Benchmark for orthorhombic CaTiO3 (Pnma)

Poisson's ratio: lab: 0.25 (perovskite) | calculated: MACE-MPA-0+D3(BJ) (machine-learned potential) 0.264; rigid-ion Morse (force field) 0.265; DFT-HSE06 0.251; DFT-PBEsol 0.256; DFT-r2SCAN 0.25
Band gap: lab: 3.4 eV; 3.49 eV (perovskite, commercial sample) | calculated: vdW-DF2 2.29 eV; DFT (LDA) 2.31 eV; LAK 3.04 eV; DFT-PBEsol 2.43 eV; DFT-PBE 2.41 eV; AM05 2.41 eV; PBE0 4.68 eV; r2SCAN+U 3.00 eV; G0W0 from r2SCAN, by G0W0, as the ionisation rates use it 4.28 eV; DFT-HSE06 3.93 eV; r2SCAN+SOC 2.81 eV; DD-RSH-CAM 4.94 eV; GW (G0W0 from r2SCAN) 4.28 eV; QSGW with the vertex 4.76 eV
Debye temperature: lab: 750 K (perovskite, from elastic constants, from room-temperature mean sound velocity) | calculated: DFT-HSE06 791.6 K; DFT-r2SCAN 781 K; MACE-MPA-0+D3(BJ) (machine-learned potential) 750 K; rigid-ion Morse (force field) 744.5 K; DFT-PBEsol 764.2 K
Bulk modulus: lab: 171 GPa (GdFeO3-type perovskite, isothermal, from high-pressure compression); 176 GPa; 175 GPa (ultrasonic interferometry) | calculated: the RPA on the bulk modulus (on r2SCAN's orbitals) 191 GPa; r2SCAN+U 190 GPa; r2SCAN+U+rVV10 194 GPa; MACE-MPA-0+D3(BJ) (machine-learned potential) 184.4 GPa; r2SCAN+rVV10 195 GPa; rigid-ion Morse (force field) 183.2 GPa; DFT-r2SCAN 191 GPa; DFT-PBEsol 186 GPa; DFT-HSE06 194 GPa; AFQMC on the volume (with the RPA's size correction) 190.4 GPa
Transverse speed of sound: lab: 5.07 km/s (orthorhombic, polycrystal) | calculated: rigid-ion Morse (force field) 5.036 km/s; MACE-MPA-0+D3(BJ) (machine-learned potential) 5.071 km/s; DFT-PBEsol 5.14 km/s; DFT-HSE06 5.338 km/s; DFT-r2SCAN 5.278 km/s
Density: lab: 4.01 g/cm³ (perovskite, from specific gravity); 4 g/cm³ (perovskite, specific gravity); 3.98 g/cm³ (perovskite); 4.0439 g/cm³ (perovskite, orthorhombic (Pcmn), 298 K, X-ray diffraction) | calculated: r2SCAN+U 4.04 g/cm³; HSE06+D3 4.18 g/cm³; PBE0 4.08 g/cm³; r2SCANh 4.08 g/cm³; DFT-PBE 3.96 g/cm³; DFT-PBEsol 4.094 g/cm³; DFT-HSE06 4.08 g/cm³; HSEsol 4.17 g/cm³; DFT-r2SCAN 4.05 g/cm³; r2SCAN+U+rVV10 4.07 g/cm³; r2SCAN+rVV10 4.08 g/cm³